DFT results

| crystal | space group | case | functional | remark | result | experiment |
|---|---|---|---|---|---|---|
| tetragonal AlInN₂ | P4̄m2 | lattice fixed to that of GaAlN₂ | revTPSS | - | conduction-band effective mass 0.21 mₑ | - |
| trigonal Ge₃Sb₄ | P31c | - | DFT (LDA) | - | atomic volume 29.8 Å^3/atom | - |
| orthorhombic B₃N₄Sc | Pmm2 | - | DFT (LDA) | doubtful: it includes the strain energy of another functional's geometry | E_f -0.77 eV per atom | - |
| rhombohedral Mn₂MoRu₄Zr | R3̄m | - | PET-OMat-S (machine-learned potential) | - | K0 209 GPa | - |
| Cd3HgS3Se | Pm | - | Stillinger-Weber (force field) | - | atomic volume 25.6 Å^3/atom | - |
| orthorhombic Al₃As₄Ga | Amm2 | under biaxial strain of -1.2% in the (100) plane | DFT-PBEsol | - | wavenumber of the lowest-lying optical phonon at the Brillouin zone centre (negative if imaginary) 60.73 1/cm | - |
| rhombohedral Ga₂NP | R3m | - | DFT-PBEsol | - | a-axis lattice constant 3.510 Å; lattice parameter c 17.49 Å; ρ 4.923 g/cm^3; avg. NN distance rNN 2.065 Å | - |
| monoclinic As₂Bi₂Nb₃Ta | Cm | under biaxial strain of -1.5% in the (010) plane | DFT-PBEsol | - | energy relative to the unstrained structure 4.687 meV per atom; average in-plane stress (tensile positive) -2.645 GPa | - |
| tetragonal Al₂CoNi | P4/mmm | at p = 6 GPa | PET-OMAD-S (machine-learned potential) | - | atomic volume 11.1 Å^3/atom | - |
| GeZr4O10 | I4/mmm | at 4 GPa | DFT-PBEsol | - | a-axis lattice constant 3.532 Å; lattice parameter c 25.00 Å; ρ 6.362 g/cm^3; avg. NN distance rNN 2.156 Å; minimum first-shell distance around O 2.125 Å; maximum first-shell bond length around oxygen 2.539 Å | - |
| monoclinic Hf₂S₆Zr | C2/m | - | PBE+D3(BJ) | - | minimum first-shell distance around S 2.534 Å; maximum first-shell bond length around sulfur 2.558 Å | - |
| cubic Ag₃Li₄NaS₄ | P4̄3m | - | DFT-PBE | - | hole effective mass (harmonic mean over directions) 0.485 mₑ; shear modulus (VRH average) 16.90 GPa; E_Hill 45.24 GPa; stiffness matrix element C11 73.61 GPa; stiffness matrix element C12 33.19 GPa | - |
| Y2ScAlO6 | P-6m2 | -0.5% biaxial strain in the (0001) plane | HSEsol | - | calculated lowest direct bandgap 4.815 eV | - |
| hexagonal BaMoS₃ | P6₃/mmc | - | DFT (LDA) | - | electronic DOS in a window of about ±0.2 eV centered on the Fermi energy 0.507 states/eV per atom; spin polarization ratio near the Fermi energy 51.70 %; largest atomic spin magnetic moment 0.995 μB | - |
| orthorhombic Hf₃O₈V | Cmmm | lattice fixed to that of Hf₃ZrO₈ | DFT-PBEsol | doubtful | electronic DOS in a window of about ±0.4 eV centered on the Fermi energy 0.216 states/eV per atom; spin polarization ratio near the Fermi energy 99.57 % | - |
| beta-SnTe | - | - | DFT-r2SCAN | - | atomic volume 32.1 Å^3/atom | volume = 31.55 Å³/atom (diffraction) |